Simulation summary

LiB3N (P-3m1), neutral N vacancy by r²SCAN => ΔM_tot per vacancy 1 Bohr magnetons
Co8Ge3As5 (Pm, #6) by r²SCAN => V/N 13.0 A^3/atom
SrLa2Ge2Si (Cmcm) by HSE06 => theoretical E_gap 0.00 eV
Lu7As3Se6 (P-31m, #162) by r²SCAN => ρ 7.84 g cm⁻³, E_compound − E_competing phases 7 meV atom⁻¹, E_coh 5.32 eV/atom
Y5TaWO12 (P-1, #2) by r²SCAN => shear modulus 78 GPa, elastic modulus (E) 202 GPa
GaAlSb2 (Pmn21), (010) surface by r2SCAN+rVV10 => specific surface energy 0.67 J m⁻²
SmNi2As2 (I4/mmm) by r²SCAN => V/N 16.3 A^3/atom
Zr36TiAl17C18 (P-6m2) by r²SCAN => shear modulus 93 GPa, elastic modulus (E) 224 GPa
KCuSnTe2 (Pnma, #62) by r2SCAN+rVV10 => ρ 5.00 g cm⁻³, E_compound − E_competing phases 83 meV atom⁻¹, E_coh 3.16 eV/atom
V3(PO4)2 (P4332, #212) by HSE06 => theoretical E_gap 3.81 eV
CaOs2B2 (Fddd, #70) by r²SCAN => theoretical E_gap 0.00 eV
Mg8ZnMo15O32 (Cm, #8) by r2SCAN+U => largest local moment 1.75 Bohr magnetons, spontaneous magnetization 0.03 T, E(lowest non-FM order) − E(FM) -196 meV per magnetic atom
TaMo5N9 (Cm, #8) by r²SCAN => ρ 7.87 g cm⁻³, E_compound − E_competing phases 9 meV atom⁻¹, E_coh 5.92 eV/atom, total density of states (TDOS) at EF 0.14 per eV per atom
SrTaN2 (P21/m) by r2SCAN+rVV10 => ρ 8.08 g cm⁻³, E_compound − E_competing phases 116 meV atom⁻¹, E_coh 6.26 eV/atom, total density of states (TDOS) at EF 0.29 per eV per atom
Ca3Dy2Ge3O12 (Ia-3d, #230) by r²SCAN (remark: 4f moments left out) => net magnetization 0.00 μB/atom
MgCr9Te10 (P-3m1, #164) by r²SCAN => bulk modulus 63 GPa
LiAlO2 (Fd-3m, #227) by r²SCAN => V/N 7.9 A^3/atom; vs experiment: LiAlO2 (P41212): volume = 10.43 Å³/atom (345 K, diffraction)
Mg2GeSeBr2Cl2 (P3m1) by r²SCAN => net magnetization 0.00 μB/atom
NbMo7Ge4Si12 (P4/mmm, #123) by r²SCAN => V/N 13.9 A^3/atom
FeCo5 (Cmmm, #65) by r²SCAN => bulk modulus 204 GPa
As4S3 (Pnma), (101) surface by r2SCAN+rVV10 => specific surface energy 0.16 J m⁻²
YInSe2 (R-3m) by r2SCAN+rVV10 => static dielectric constant for point-charge screening 29.4
Sr20Ge11 (Amm2) by r²SCAN (remark: the magnetic order is undecided) => net magnetization 0.06 μB/atom
LiTiPt2 (Fm-3m, #225) by r²SCAN => ρ 12.90 g cm⁻³, E_compound − E_competing phases 40 meV atom⁻¹, E_coh 5.29 eV/atom, total density of states (TDOS) at EF 0.60 per eV per atom
LiB6C (Amm2, #38) by r2SCAN+rVV10 => bulk modulus 195 GPa
MgFe2Ir4Al (P4/mmm, #123) by r²SCAN => E_f -0.49 eV/atom
GaVO4 (C2221, #20) by r²SCAN => E_f -2.29 eV/atom
BaTiN2 (Pbca, #61) by r²SCAN => ρ 5.20 g cm⁻³, E_compound − E_competing phases 39 meV atom⁻¹, E_coh 5.56 eV/atom
CmTi2O6 (C2/m, #12) by r²SCAN => V/N 12.4 A^3/atom
SmCoAl (Pnma, #62) by r²SCAN (remark: 4f moments left out) => largest local moment 0.96 Bohr magnetons, spontaneous magnetization 0.00 T, absolute DOS spin polarization at EF 0.00 %, E(lowest non-FM order) − E(FM) -18 meV per magnetic atom
CsCl-type LiAu, (110)-oriented surface by RPBE (remark: on (110), next to Au and Li) => RPBE activation energy for H2 dissociation from the gas phase 0.70 eV, H2 dissociation TS energy (RPBE) 0.70 eV
Tl3ReO5 (P21, #4) by r²SCAN => net magnetization 0.00 μB/atom